Simulation summary

1. L12 Fe3Al in Pm-3m, ferromagnetic configuration: WC density of states within about 0.4 eV of the Fermi energy 0.745 states/eV per atom, spin polarization near the Fermi level -18.67 %, maximum site-projected spin moment 2.285 μB; vs experimental value: Fe3Al (D03, Fm-3m): ordered moment = 2.14 μB (for Fe, the other Fe site, not Fe1)
2. LuCdGe in P6_3mc: r²SCAN V/N 21 A^3/atom
3. Ti3ReS4Se4 in P-6m2: DFT-LDA (remark: doubtful: it includes the strain energy of another functional's geometry) formation enthalpy -0.9 eV per atom
4. Ta3WMo3 in R3m: GGA-PBEsol formation enthalpy -0.1 eV per atom
5. alpha-GeTe in R3m: GGA-PBEsol V/N 26 A^3/atom; vs experimental value: GeTe (Fm-3m): volume = 27.27 Å³/atom (diffraction)
6. InGa2Al3N6 in P3m1, -2% [0001] uniaxial strain: PET-MAD-S 1.6+D3(BJ) (machine-learned potential) ΔE vs. the undeformed cell 4.513 meV per atom, uniaxial normal stress (compression negative) -6.268 GPa
7. SrRuO3 in I4/mcm, +3% [110] uniaxial strain: r²SCAN net magnetization 0.4 Bohr magnetons per atom; vs experimental value: unstrained SrRuO3 (orthorhombic distorted perovskite (GdFeO3 type), Pnma): saturation moment per atom = 0.28 μB (high-field magnetization)
8. Pb2GeSi in R3m, on the lattice of Sn2GeSi: r²SCAN (remark: doubtful) density of states within about 0.2 eV of the Fermi energy 0.057 states/eV per atom
9. Be2YN2Cl in P-6m2, +1.6% biaxial strain parallel to (0001): DFT-LDA calculated smallest direct gap 1.730 eV
10. ScBa2TaO6 in P4/mmm, ordered P4/mmm structure with 67% unlike-atom pairs: PW91 electron band mass 0.59 mₑ
11. HgNBr in P2_1/c, pressure: 4 GPa: PW91 calculated smallest direct gap 0.891 eV
12. Ba2Sn2N3F3 in Cm: PET-MAD-S 1.6 (machine-learned potential) compression modulus 76 GPa
13. SiPb in Pm-3m: GGA-PBEsol D_calc 8.556 g/cc, average nearest-neighbour interatomic distance 3.095 Å, cell parameter a 3.574 Å, minimum Pb–neighbor distance d_min 3.095 Å
14. SnO in Fm-3m: WC V/N 16 A^3/atom; vs experimental value: SnO (P4/nmm): volume = 18.13 Å³/atom (296 K, diffraction)
15. body-centered tetragonal ZnO: MACE-MPA-0+D3(BJ) (machine-learned potential) Hill shear modulus 25.23 GPa, VRH-averaged elastic modulus E 70.63 GPa, total energy per atom referenced to the zinc-blende (B3) structure 36.38 meV per atom; vs experimental value: ZnO (P63mc): shear modulus = 45.5 GPa (298 K, isotropic average from single-crystal elastic constants), Young's modulus = 120 GPa (303 K)
16. α-Si3N4, +2.4% [11-20] uniaxial strain, lateral dimensions fixed: GGA-PBE average nearest-neighbour interatomic distance 1.756 Å, shortest N nearest-neighbour distance 1.746 Å, maximum first-shell N–neighbour separation r_max 1.781 Å